First-principles data

Within CHGNet 0.3.0 (machine-learned potential), Li3Sb (Fm-3m) (+1.6% biaxial strain in the (001) plane) is found to have an atomic volume of 17.5 A^3/atom. When unstrained Li3Sb (Fm-3m) is measured, the volume is 17.64 Å³/atom (diffraction).

Within PBE+D3(BJ), brucite (MgH2O2) is found to have an atomic volume of 8.0 A^3/atom. When MgH2O2 (P-3m1) is measured, the volume is 8.15 Å³/atom (diffraction).

Within PET-OMat-S (machine-learned potential), cristobalite-type BPO4 (+1.5% equibiaxial strain in (001)) is found to have an atomic volume of 11.2 A^3/atom. As measured, unstrained BPO4 (I-4) has a volume of 10.38 Å³/atom (diffraction).

Within r²SCAN, Ta3AlC (Pm-3m, No. 221) is found to have an atomic volume of 15.6 A^3/atom.

Within PBEsol, hexagonal LiO (P63/mmc) is found to have an atomic volume of 8.0 A^3/atom. When LiO (P63/mmc) is measured, the volume is 8.37 Å³/atom (diffraction).

Ta2Si (I4/mcm, No. 140) was studied in PBE, where its atomic volume equals 16.2 A^3/atom.

half-Heusler NbFeSb was studied in PBEsol, where its atomic volume equals 17.0 A^3/atom.

InBPSb (R3m) was studied in PET-MAD-S 1.6 (machine-learned potential), where its atomic volume equals 21.7 A^3/atom.

zinc-blende CdTe (F-43m) (+1.2% biaxial strain in the (001) plane) was studied in Stillinger-Weber (force field), where its atomic volume equals 34.9 A^3/atom. Experimentally, unstrained CdTe (F-43m) has a volume of 34.01 Å³/atom (diffraction).

Within PET-OMat-S (machine-learned potential), rock-salt CaTe (Fm-3m) (+1% biaxial strain in the (001) plane) is found to have an atomic volume of 33.3 A^3/atom. When unstrained CaTe (Fm-3m) is measured, the volume is 31.93 Å³/atom (diffraction).

Within PET-OMAD-S (machine-learned potential), anatase TiO2 (I41/amd, No. 141) (P = 5 GPa) is found to have an atomic volume of 11.0 A^3/atom. Experimentally, TiO2 (I41/amd) at ambient pressure has a volume of 11.36 Å³/atom (diffraction).

CdGeP2 chalcopyrite was studied in LDA, where its atomic volume equals 21.6 A^3/atom. Experimentally, it has a volume of 22.15 Å³/atom (diffraction).

Within PBE, LiBC (P63/mmc, No. 194) (uniaxial strain ∥ [1-100]: -0.5%) is found to have an atomic volume of 7.6 A^3/atom.

Within r²SCAN, Ag2In (R-3m, No. 166) is found to have an atomic volume of 19.4 A^3/atom.

Within RPBE, Hf (Fm-3m) is found to have an atomic volume of 23.1 A^3/atom. Experiment gives Hf (P63/mmc) a volume of 22.35 Å³/atom (diffraction).

Within PBE, AlB2-type ScB2 (P6/mmm) is found to have an atomic volume of 10.1 A^3/atom. Experimentally, it has a volume of 10.08 Å³/atom (diffraction).

Within LDA, ordered Mg0.5Zn0.5Se (P3m1, No. 156) (-1.5% equibiaxial strain in (0001)) is found to have an atomic volume of 23.1 A^3/atom.

Within PBE, Ta3HfC4 (Pm-3m, No. 221) is found to have an atomic volume of 11.5 A^3/atom.

Rb4ICl3 (Pm-3m) was studied in PBE+D3, where its atomic volume equals 42.5 A^3/atom.

Within PET-OMAD-S (machine-learned potential), zinc-blende SiC (uniaxial strain ∥ [001]: +1%) is found to have an atomic volume of 10.4 A^3/atom. When unstrained SiC (F-43m) is measured, the volume is 10.35 Å³/atom (diffraction).

Within PET-OMAD-S (machine-learned potential), CuAu-ordered GaAs0.5P0.5 (P-4m2, No. 115) is found to have an atomic volume of 21.4 A^3/atom.

Within PBE, NbIr3 (Pm-3m, No. 221) is found to have an atomic volume of 15.0 A^3/atom. When it is measured, the volume is 14.72 Å³/atom (diffraction).

Within PET-MAD-S 1.6 (machine-learned potential), Ga4PN3 (P-43m, No. 215) is found to have an atomic volume of 13.4 A^3/atom.

Within r²SCAN, fluorite-type PtGa2 (Fm-3m, No. 225) is found to have an atomic volume of 17.4 A^3/atom. In experiments on it, the volume is 17.21 Å³/atom (diffraction).